Computed values

DFT (r2SCAN) run on MnPd6Ag (space group P4/mmm) finished: shear modulus = 49.3 GPa, Young's modulus = 134 GPa, Poisson ratio = 0.36, density = 11 g/cm³, hydrostatic bulk modulus = 160 GPa, universal anisotropy index = 1.2
DFT (r2SCAN) run on CCTO (CCTO) finished: shear modulus = 123 GPa, Young's modulus = 312 GPa, Poisson ratio = 0.27, density = 5.06 g/cm³, hydrostatic bulk modulus = 228 GPa, universal anisotropy index = 0.09 [lab value: Young's modulus = 256 GPa (powder, instrumented indentation), bulk modulus = 212 GPa (powder, energy-dispersive X-ray diffraction to 46 GPa at room temperature)]